Calculated properties

According to HSE, Ag2O5Si2 [Pbcm] has a calculated minimum direct band gap of 3.24 eV.
According to r²SCAN, Sr5Ta6O20 [P-1] has a calculated minimum direct band gap of 3.49 eV.
According to HSE, ZnBeSe2 [Pmc21] has a calculated minimum direct band gap of 3.47 eV and a calculated E_gap with SO coupling of 3.37 eV.
According to HSE, AlHO2 [Cm] has a calculated minimum direct band gap of 5.27 eV.
At the HSE level, GeLi2O3 [Cmc21] shows a calculated minimum direct band gap of 5.72 eV. Experimentally, it has an optical gap of 6.0 eV.
According to HSE, Ba2BiInO6 [Fm-3m] has a calculated minimum direct band gap of 0.88 eV.
According to HSE, CsDyCdSe3 [Cmcm] (remark: 4f levels left out) has a calculated minimum direct band gap of 3.07 eV and a calculated E_gap with SO coupling of 2.96 eV. In the lab, it shows a band gap of 2.51 eV (single crystal, (001) face).
At the HSE level, B8Hf3O20Sn [P1] shows a calculated minimum direct band gap of 5.18 eV and a calculated E_gap with SO coupling of 5.14 eV.
At the HSE level, Al2HfMgN4 [R-3m] shows a calculated minimum direct band gap of 3.09 eV and a calculated E_gap with SO coupling of 2.85 eV.
At the HSE level, Sc6WO12 [R-3] shows a calculated minimum direct band gap of 4.83 eV.
At the HSE level, Cd7F4O4P2S6 [P-4] shows a calculated minimum direct band gap of 2.43 eV.
According to HSE, BaSrTeSe [R3m] has a calculated minimum direct band gap of 2.96 eV and a calculated E_gap with SO coupling of 2.15 eV.
According to HSE, orthorhombic antiperovskite OSiSr3 has a calculated minimum direct band gap of 0.69 eV and a calculated E_gap with SO coupling of 0.69 eV. In the lab, it shows an optical gap of 0.84 eV (from a Tauc plot for a direct gap, at room temperature, by diffuse reflectance, on a pressed powder).
At the HSE level, Al2GaInN4 [I-42m] shows a calculated minimum direct band gap of 3.13 eV and a calculated E_gap with SO coupling of 3.12 eV.
At the HSE06+D3 level, AgF4Na [Cmc21] shows a calculated minimum direct band gap of 3.94 eV, a calculated E_gap with SO coupling of 3.91 eV, a crystallographic density D_x of 4.11 g/cm³ and an energy relative to competing phases of 57 meV per atom. In the lab, AgF4Na (KBrF4 type, I4/mcm) shows a density of 4.23 g/cm³ (powder, X-ray density).
According to HSE, InSbO4 [I41md] has a calculated minimum direct band gap of 2.21 eV and a calculated E_gap with SO coupling of 2.21 eV.
According to r²SCANh, Bi2CdGeO6 [Pc] has a calculated minimum direct band gap of 2.96 eV, a calculated E_gap with SO coupling of 2.81 eV, a crystallographic density D_x of 7.75 g/cm³ and an energy relative to competing phases of 45 meV per atom.
At the r²SCAN+U level, As2KMnNaO6 [P21] shows a calculated minimum direct band gap of 3.44 eV.
According to HSE, K2O3Sn2 [P41212] has a calculated minimum direct band gap of 1.76 eV and a calculated E_gap with SO coupling of 1.71 eV.
According to HSE, Mg20Mn8O35Zn7 [R-3] has a calculated minimum direct band gap of 3.17 eV.
According to HSE, In3N13P6 [R3m] has a calculated minimum direct band gap of 3.95 eV and a calculated E_gap with SO coupling of 3.87 eV.
According to HSE, P6Pt4Sr [C2/c] has a calculated minimum direct band gap of 0.96 eV and a calculated E_gap with SO coupling of 0.84 eV.
At the HSE level, GeOsS [P21/c] shows a calculated minimum direct band gap of 1.47 eV and a calculated E_gap with SO coupling of 1.10 eV.
At the HSE level, HfTiO4 [P21212] shows a calculated minimum direct band gap of 4.34 eV.